- 2H-tin(IV) sulfide [P3̄m1]: r2SCAN+D3(BJ) volume 22.9 Å³ per atom
- Pb2ZrTiO6 [Pmm2]: MACE-MPA-0+D3(BJ) (machine-learned potential) volume 14.0 Å³ per atom
- hexagonal CsRbMg₂I₆ [P6̄m2]: PET-MAD-S 1.6+D3(BJ) (machine-learned potential) volume 39.4 Å³ per atom
- orthorhombic Sr₂LaNbO₆ [Pmm2], under biaxial strain of -1.5% in the (001) plane: DFT-PBEsol volume 16.9 Å³ per atom
- tetragonal Ge₂ZrNbO₆ [P4/mmm]: SevenNet-0 (machine-learned potential) volume 13.9 Å³ per atom
- monoclinic vanadium(V) oxide [P2/m], pressurized to 5 GPa: SevenNet-l3i5 (machine-learned potential) volume 12.3 Å³ per atom [experiment: V2O5 (Pmmn) at ambient pressure: volume = 12.65 Å³/atom (diffraction)]
- BaSrTi2O6 [Amm2]: SevenNet-l3i5 (machine-learned potential) volume 12.9 Å³ per atom
- orthorhombic Cd₂Zn₂S₃Te [Pmmm]: DFT-r2SCAN volume 20.6 Å³ per atom